Formula, Space group, Case, Method, Result, experimental value
Cd₄ZnTe₅, Imm2, -3% (001) biaxial strain, GGA-PBE, longest distance from Cd to its first shell of neighbours 2.855 Å; strain normal to the (001) plane 3.655 %, -
face-centered cubic cobalt, -, -, RPBE, volume 11.2 Å³/atom, volume 11.17 Å³/atom (diffraction)